Simulation summary

Cs2AgPbBr5Cl (space group I4mm, No. 107) was studied in PBEsol+D3(BJ), where its near-Fermi-level density of states (DOS, window half-width ≈ 0.2 eV) equals 0.143 states/eV per atom.
Within DFT-LDA, Ca6Cd2N (space group Fm-3m) (remark: doubtful) is found to have a near-Fermi-level density of states (DOS, window half-width ≈ 0.2 eV) of 0.861 states/eV per atom.
NiPd3 (space group Cmmm, No. 65) (on the lattice of PtPd3) was studied in DFT (r2SCAN), where its near-Fermi-level density of states (DOS, window half-width ≈ 0.2 eV) equals 0.880 states/eV per atom, its ⟨vF⟩ equals 3.548 10⁵ m/s, its DOS spin polarization near EF equals -58.83 %, its isotropic shear modulus μ (Hill approximation) equals 54.00 GPa, its Hill-averaged Young's modulus equals 142.3 GPa and its highest spin magnetic moment among all atomic sites equals 1.228 Bohr magnetons.
In experiments on NpSe (Fm-3m), the ordered moment is 1.3 μB (for Np). Within hybrid DFT (HSE06), NpSe (space group Fm-3m) is found to have a near-Fermi-level density of states (DOS, window half-width ≈ 0.2 eV) of 1.137 states/eV per atom, a DOS spin polarization near EF of 68.23 % and a highest spin magnetic moment among all atomic sites of 3.706 Bohr magnetons.
When unstrained MnAl (τ, P4/mmm) is measured, the ordered moment is 1.94 μB (for Mn). Within DFT (PBEsol), manganese aluminum (MnAl) (space group Pm-3m, No. 221) (-1.5% uniaxial strain along [111]) is found to have a near-Fermi-level density of states (DOS, window half-width ≈ 0.2 eV) of 1.042 states/eV per atom, a ⟨vF⟩ of 2.663 10⁵ m/s, a DOS spin polarization near EF of -83.43 %, a highest spin magnetic moment among all atomic sites of 1.840 Bohr magnetons, an energy relative to the unstrained structure of 2.541 meV atom⁻¹ and a tension-positive uniaxial stress of -4.317 GPa.
Sc4HfCd5 (space group P4/mmm) was studied in WC, where its near-Fermi-level density of states (DOS, window half-width ≈ 0.2 eV) equals 1.072 states/eV per atom.
Within MS2, Cr5Ir (space group P4/mmm) (remark: doubtful: the run may have ended in a false, metastable or unconverged electronic or spin state) is found to have a near-Fermi-level density of states (DOS, window half-width ≈ 0.2 eV) of 0.872 states/eV per atom, a DOS spin polarization near EF of 13.85 % and a highest spin magnetic moment among all atomic sites of 1.336 Bohr magnetons.
Within DFT (r2SCAN), YSc4Ni5 (space group P4/mmm, No. 123) (remark: doubtful) is found to have a near-Fermi-level density of states (DOS, window half-width ≈ 0.2 eV) of 0.577 states/eV per atom.
Within GW (G0W0 from PBEsol), B1 tantalum carbide (-3.6% biaxial strain in the (111) plane) is found to have a near-Fermi-level density of states (DOS, window half-width ≈ 0.2 eV) of 0.279 states/eV per atom and a ⟨vF⟩ of 10.49 10⁵ m/s.
Within DFT (r2SCAN), Sn4C2TeSe (space group P-6m2) (at 9 GPa) (remark: doubtful) is found to have a near-Fermi-level density of states (DOS, window half-width ≈ 0.2 eV) of 0.350 states/eV per atom.
Within TM, Sc4PtAu2Ga (space group R-3m, No. 166) (on the lattice of Sc4PtCu2Ga) is found to have a near-Fermi-level density of states (DOS, window half-width ≈ 0.2 eV) of 0.658 states/eV per atom.
Experimentally, FeS (hexagonal) has an ordered moment of 4 μB (for Fe, neutron diffraction). FeS (space group P-6m2) was studied in LDA (VWN) (remark: not the ground state), where its near-Fermi-level density of states (DOS, window half-width ≈ 0.2 eV) equals 1.079 states/eV per atom, its ⟨vF⟩ equals 2.593 10⁵ m/s, its DOS spin polarization near EF equals -31.81 % and its highest spin magnetic moment among all atomic sites equals 1.956 Bohr magnetons.
NiAs-type aluminum arsenide (space group P6_3/mmc, No. 194) (+2% uniaxial strain along [0001]) was studied in hybrid DFT (HSE06), where its near-Fermi-level density of states (DOS, window half-width ≈ 0.2 eV) equals 0.172 states/eV per atom, its ⟨vF⟩ equals 6.636 10⁵ m/s and its tension-positive uniaxial stress equals 2.735 GPa.
Sr2ZrAu3Sb4 (space group P-4m2, No. 115) (on the lattice of Sr2ZrPd3Sb4) was studied in hybrid DFT (HSE06), where its near-Fermi-level density of states (DOS, window half-width ≈ 0.2 eV) equals 0.394 states/eV per atom.
Experimentally, NpRu2Si2 (I4/mmm) has an ordered moment of 1.5 μB (for Np). Within DFT (r2SCAN), NpRu2Si2 (space group I4/mmm) is found to have a near-Fermi-level density of states (DOS, window half-width ≈ 0.2 eV) of 0.470 states/eV per atom, a DOS spin polarization near EF of 14.78 % and a highest spin magnetic moment among all atomic sites of 3.639 Bohr magnetons.
Within DFT (PBEsol), MoWCu2Rh2 (space group Imm2) is found to have a near-Fermi-level density of states (DOS, window half-width ≈ 0.2 eV) of 1.028 states/eV per atom.